Lu6Ni2Sn (Immm): theory against experiment

Volume
- calculated, DFT (PBEsol): 22.57 Å³/atom
- calculated, DFT (PBE): 23.74 Å³/atom
- calculated, r2SCAN meta-GGA: 23.32 Å³/atom
- lab: 22.88 Å³/atom (diffraction)